Calculated properties

CsRb2NaF4 in Imm2; r2SCAN+D3(BJ); heat of formation -2.85 eV per atom
Ca3NbVO8 in Cm; N12 (remark: doubtful); effective mass of electrons 4.14 m_0
In4Al2As3P3 in P3m1; r²SCAN; hole effective mass m_h* harmonically averaged over directions 0.236 m_0
Rb2PdOSe in Imm2, +5.4% shear strain between [010] and [001]; PET-OMat-S (machine-learned potential) (remark: without LO-TO splitting); highest-frequency Γ mode without LO–TO splitting 389 cm⁻¹
In6NP4As in R3, +1% biaxial strain in the (0001) plane; r²SCAN; energy relative to the unstrained structure 2.283 meV/atom; direction-averaged in-plane stress σ_ip (positive for tension) 1.483 GPa
Ga2SeTe2 in Imm2, at 8 GPa; r²SCAN; lattice parameter a 3.956 Å; b-axis lattice constant 11.75 Å; lattice parameter c 5.434 Å; density 6.229 g/cm^3; mean nearest-neighbour distance 2.417 Å; min. Te–1NN distance 2.568 Å
CaF2 in Pnma; PBEsol; cell volume per atom 12.2 Å3/atom; vs experiment: CaF2 (Fm-3m): volume 13.50 Å³/atom (100 K, diffraction)
Fe2Al3 in P-3m1; LDA; density of states within about 0.4 eV of the Fermi energy 0.919 states/eV per atom; largest on-site spin moment 1.237 Bohr magnetons
RbCa2Cl5 in Immm; PET-MAD-S 1.6+D3(BJ) (machine-learned potential); bulk elastic modulus 30 GPa
Lu2Ni2GeSi in P-6m2; PBEsol; in-plane ρλ product 15.99 10⁻¹⁶ Ω m²; ρλ figure of merit for c-axis transport 6.575 10⁻¹⁶ Ω m²; Hill-averaged Poisson ratio 0.272; speed of sound (longitudinal, polycrystalline) 4.611 km/s; transverse elastic wave velocity in the polycrystal 2.581 km/s; elastic Debye temperature θ_D 337.4 K
VW2N3 in Cm, on the lattice of TaW2N3; r²SCAN; λ 1.051; electronic mean free path at T = 300 K 2.338 nm
HfRh2Ni in P4/mmm; r²SCAN; wavenumber of the lowest-lying optical phonon at the Brillouin zone centre (negative if imaginary) 135.0 cm⁻¹
vanadium disilicide in Fddd, -1% biaxial strain in the (100) plane; HSE06; density of states within about 0.2 eV of the Fermi energy 0.264 states/eV per atom; energy relative to the unstrained structure 3.687 meV/atom; direction-averaged in-plane stress σ_ip (positive for tension) -4.848 GPa
A15 Ti3Pt, +2% biaxial strain in the (111) plane; PBEsol; density of states within about 0.2 eV of the Fermi energy 1.219 states/eV per atom; energy relative to the unstrained structure 8.063 meV/atom; direction-averaged in-plane stress σ_ip (positive for tension) 4.212 GPa
CoAlGe in P4/nmm; PBEsol+DMFT; largest persistent d-electron local moment in the paramagnet 0.274 Bohr magnetons; largest instantaneous d-shell moment m_inst 1.353 Bohr magnetons; quasiparticle mass renormalisation 1.464
In4BiSb3S12 in Pm; r²SCAN; density 4.797 g/cm^3; mean nearest-neighbour distance 2.557 Å; lattice parameter a 9.403 Å; b-axis lattice constant 3.867 Å; lattice parameter c 13.51 Å; cell angle beta (conventional cell) 90.36 degrees